DFT results

With DFT-LDA, we obtain for GeSi2N4 (space group P21/m, no. 11) a theoretical minimum direct band gap of 3.937 eV.

With PET-OMat-S (machine-learned potential), we obtain for In4PAs3 (space group P3m1, no. 156) a lowest optical-branch frequency at the BZ center (negative for an imaginary mode) of 35.96 1/cm.

With DFT (PBE), we obtain for Hf3TiO8 (space group I-42m) a formation energy per atom of -3.31 eV/atom.

Calculations on Ca2HfZrO6 (space group P4/mmm, no. 123) with r2SCAN meta-GGA yield a volume of 13.8 Å3/atom.

Calculations on Cu2IrGa (space group Fm-3m) with DFT (PBEsol) yield a density of states within about 0.2 eV of the Fermi energy of 0.448 states/eV per atom and a ⟨vF⟩ of 6.812 10⁵ m/s.

With DFT (PBE), we obtain for AlSi3 (space group P-6m2) (remark: doubtful) a ⟨vF⟩ of 12.36 10⁵ m/s.

Calculations on Gd4GeSb7 (space group P1, no. 1) with PBE+U yield a largest local magnetic moment (spin contribution) of 6.930 μB.

With DFT (PBE), we obtain for HfTa (space group P4/mmm, no. 123) a density of states within about 0.2 eV of the Fermi energy of 1.382 states/eV per atom.

Calculations on MgZnSSe (space group P4/mmm, no. 123) with DFT (PBEsol) yield a formation energy per atom of -0.92 eV/atom.

With DFT (PBEsol), we obtain for Be4SeS3 (space group P-43m, no. 215) a mass density of 2.959 g/cm³, a mean nearest-neighbour (NN) spacing of 2.118 Å, a cell length a of 4.912 Å and an average distance from the Be site to its 4 nearest neighbors of 2.128 Å.

Calculations on a 2D slab of SnPbSeTe with WC (remark: doubtful) yield an EA of 3.36 eV.

Calculations on zinc tin nitride (space group Pm, no. 6) with DFT-LDA (remark: doubtful: it includes the strain energy of another functional's geometry) yield a ΔE vs. Pna21 order of 98.50 meV per atom.

Calculations on ScCu2InO4 (space group C2/m) with DFT-LDA yield a volume of 12.9 Å3/atom.

With DFT (PBE), we obtain for HfSi2O6 (space group C2, no. 5) (+1.6% biaxial strain in the (001) plane, other dimensions held) an energy relative to the unstrained structure of 1.496 meV per atom and an avg. in-plane stress (+ = tension) of 1.258 GPa.

With DFT-LDA, we obtain for Ga2AlN3 (space group Cmc21) (-1.6% biaxial strain in the (001) plane) a mh* (harmonic average over directions) of 0.595 mₑ.

With optB88-vdW, we obtain for TiSSe (space group P-6m2, no. 187) (on the lattice of MoSSe) a density of states within about 0.2 eV of the Fermi energy of 0.341 states/eV per atom.

Calculations on a 2D slab of zinc tungstate with DFT (PBEsol) yield an EA of 4.11 eV.

With DFT (PBEsol), we obtain for 2H-germanium carbide (at 4.5 GPa) a cell length a of 3.192 Å, a cell parameter along the c axis of 5.255 Å, a mass density of 6.060 g/cm³, a mean nearest-neighbour (NN) spacing of 1.958 Å, a min. C–1NN distance of 1.958 Å and a maximum first-shell bond length around carbon of 1.968 Å.

With HSE06@PBE, we obtain for sodium thioantimonate(III) (space group R3c, no. 161) a theoretical minimum direct band gap of 3.470 eV.

Calculations on wurtzite CuI (space group P63mc) with AM05 yield a volume of 27.4 Å3/atom. In the lab, it shows a volume of 28.51 Å³/atom (diffraction).

Calculations on CuSbPCl (space group P3m1, no. 156) (-2.25% biaxial strain in the (0001) plane) with PBE+D3(BJ) (remark: doubtful) yield an avg. in-plane stress (+ = tension) of -2.496 GPa.

With WC, we obtain for TiWC2 (space group Pmm2, no. 25) a density of states within about 0.2 eV of the Fermi energy of 0.834 states/eV per atom and a ⟨vF⟩ of 2.646 10⁵ m/s.

Calculations on Pd2Au3Cu2Si3 (space group P2/m, no. 10) (+0.8% uniaxial strain along [010]) with DFT (PBEsol) yield a cell length a of 5.796 Å, a lattice parameter b of 2.860 Å, a cell parameter along the c axis of 9.463 Å, a mass density of 11.10 g/cm³, a mean nearest-neighbour (NN) spacing of 2.456 Å and a min. Cu–1NN distance of 2.365 Å.

With DFT (PBE), we obtain for Ba2ZrHfO6 (space group P4/mmm) a theoretical band-gap energy of 3.35 eV.

With GFN1-xTB (tight binding), we obtain for h-boron nitride (space group P63/mmc, no. 194) (+1.5% uniaxial strain along [1-100]) an energy relative to the unstrained structure of 4.894 meV per atom and a uniaxial stress σ (positive in tension) of 11.32 GPa.

Calculations on SnHfO4 (space group Cmmm, no. 65) (on the lattice of SnGeO4) with DFT-LDA (remark: without LO-TO splitting) yield a highest-frequency Γ mode without LO–TO splitting of 954 1/cm.

Calculations on W3ZrSe4Te4 (space group P3m1, no. 156) with rev-vdW-DF2 yield a volume of 23.9 Å3/atom.

With HSE06 hybrid DFT, we obtain for Ge13Si3 (space group P3m1, no. 156) a theoretical minimum direct band gap of 0.751 eV.

Calculations on Pb2BiNbO6 (space group Amm2, no. 38) with DFT (PBEsol) yield an electron band mass of 0.55 mₑ.

Calculations on a 2D slab of CdSnS3 (-0.75% biaxial strain in its plane) with DFT (PBEsol) (remark: doubtful) yield a work function of 6.59 eV.

With MACE-MPA-0 (machine-learned potential), we obtain for WReS3Se (space group P3m1, no. 156) (remark: doubtful: it includes the strain energy of another functional's geometry) a formation energy per atom of -0.48 eV/atom.

Calculations on TlGaPAs (space group R3m, no. 160) with DFT (PBE) yield an elastic constant C44 of 27.01 GPa.